Within PBEsol, LaTe2S (space group Cmcm) is found to have a bulk modulus K of 43 GPa.

Within r2SCAN, Zr3TaN4 (space group Pm-3m) is found to have a magnetic moment of 0.00 μB/atom.

Co2AlRh3Se2S6 (space group R-3m) was studied in HSE06, where its calculated E_gap equals 1.41 eV.

Ba2SrPbMn3O10 (space group Cmc21) was studied in r2SCAN, where its E_f equals -2.42 eV per atom.

Within r2SCAN, SrHgO2 (space group R-3m) is found to have a magnetic moment of 0.00 μB/atom.

Within r2SCAN, Cu3In8GaSe14 (space group P1) (temperature: 300) is found to have a phonon thermal conductivity κph in the direction where it is highest, from the Boltzmann equation with r2SCAN at room temperature of 0.89 W/m·K, an average lattice thermal conductivity κL at room temperature without isotope scattering (Boltzmann transport equation, r2SCAN) of 0.83 W/m·K, a four-phonon contribution to the total scattering rate of heat-carrying phonons at room temperature (BTE, r2SCAN) of 20.9 %, a phonon mean-free-path at a normalised accumulated thermal conductivity of 0.5 at room temperature (Peierls–Boltzmann equation, r²SCAN) of 87.8 nm, a κL along a at room temperature (BTE, r2SCAN) of 0.81 W/m·K and a component of the lattice thermal conductivity tensor along b at room temperature (DFT-r2SCAN, BTE) of 0.87 W/m·K.

HfTiSi (space group P-62m) was studied in r2SCAN, where its atomic volume equals 17.1 Å³ per atom.

Cu3ZrTeI5 (space group Cm) was studied in r2SCAN+rVV10, where its magnetic moment equals 0.00 μB/atom.

LiSc2MgZn2Ga4Al14 (space group P4mm) was studied in r2SCAN, where its bulk modulus K equals 82 GPa.

Within Boltzmann equation in PET-MAD, on a structure that the potential relaxed and DFT didn't, Bi2Se2O9 (space group P-1) (temperature: 300) is found to have a coherence fraction κC/κL at room temperature (MLIP, BTE) of 44.00 %, a 4ph share of the total scattering rate of heat-carrying phonons at room temperature (phonon BTE with an ML potential) of 19.0 %, a thermal-conductivity-weighted median phonon mean free path at room temperature from the BTE with a machine-learning interatomic potential of 3.4 nm, an a-axis lattice thermal conductivity at room temperature (BTE, machine-learned potential) of 0.73 W/m·K, a κ_lat along the b axis at room temperature from the phonon Boltzmann equation with a machine-learned potential of 0.75 W/m·K and a lattice contribution to the c-axis thermal conductivity at room temperature from Boltzmann transport theory with a machine learning potential (MLP) of 0.67 W/m·K.

gold monochloride (space group P42/ncm) was studied in r2SCAN, where its atomic volume equals 26.2 Å³ per atom.

Within r2SCAN+rVV10, Sc2SCl2 (space group P-3m1) is found to have a width of the transparency window above the lowest plasmon of 2.42 eV, a width of the photon-energy interval showing hyperbolic behaviour of 1.17 eV, a chroma C* of 11, a CIELAB lightness of 75, an a* value of 5 and a CIELAB yellow-blue coordinate b* of -10.

Within HSE06, strontium metasilicate (space group Pm-3m) is found to have a calculated E_gap of 4.83 eV.

A (110) slab of Tc5Si3 (space group I4/mcm) was studied in PBEsol, where its surface energy per unit area equals 2.49 J/m².

ordered W0.75Mo0.25Te0.5Se1.5 (space group R3m) (temperature: 600, bands: hse06, carriers: electrons, doping: 19) was studied in strained cells' levels (r2SCAN, without spin-orbit coupling), where its CBM deformation potential E_def equals 1.3 eV.

Within r2SCAN, MgSn(PO4)2 (space group C2/m) is found to have a shear modulus G of 66 GPa and a Young's modulus E of 159 GPa.

Within r2SCAN+rVV10, Ag2Mg7Cd4I18Br6 (space group P312) is found to have a shear modulus G of 10 GPa and a Young's modulus E of 26 GPa.

Within r2SCAN, the (110) surface of HgVO3 (space group P-1) is found to have a surface energy per unit area of 0.36 J/m².

Within r2SCAN+DMFT at 600 K with a fixed double counting, ScMn (space group P4/mmm) (double counting: fixed, bands: r2scan, kelvin: 600, wavelength: 5000) is found to have a band gap in the paramagnetic state (DMFT optics) of 0.0 eV, a DMFT reflectance at 5000 nm of 83 %, an optical absorption coefficient α at λ = 5000 nm (DMFT) of 25.4 per μm, a DMFT optical spectral weight below 0.5 eV relative to band theory of 49 %, a DMFT solar absorptance of a flat surface of 43 % and a DMFT-calculated visible light transmission (VLT) through a 10 nm metal layer of 28 %.

TiTa2O7 (space group C2/m) was studied in r2SCAN+U, where its E_f equals -3.19 eV per atom.

Within HSE06, infinite-layer CaCuO2 is found to have a highest Γ-point phonon frequency without LO–TO splitting (HSE06) of 600 cm-1, an IR intensity of the strongest mode (HSE06) of 1061 km/mol per formula unit, a summed intensity of all IR-active modes per unit volume with the HSE06 hybrid functional of 53.05 km/mol per Å³, a relative contribution of the most intense peak to the total infrared intensity at the HSE06 level of 43 % and a wavenumber of the most intense infrared band calculated with HSE06 of 600 cm-1. Experiment gives CaCuO2 (infinite-layer, P4/mmm) a highest zone-centre phonon of 573 cm⁻¹ (film, 300 K, infrared reflectivity).

Within r2SCAN, BaMgCd4P4 (space group P-3m1) is found to have a calculated density of 5.29 g cm⁻³, an E_hull (compound itself excluded from the hull) of 45 meV atom⁻¹ and a cohesive energy (E_coh) of 2.68 eV per atom.

face-centered cubic thulium was studied in r2SCAN, where its calculated density equals 9.32 g cm⁻³ and its DOS at EF equals 1.49 per eV per atom. Experiment gives Tm (P63/mmc) a density of 9.314 g/cm³ (298 K).

Sr8Be2GeSi5B4O28 (space group P-4) was studied in r2SCAN, where its bulk modulus K equals 125 GPa.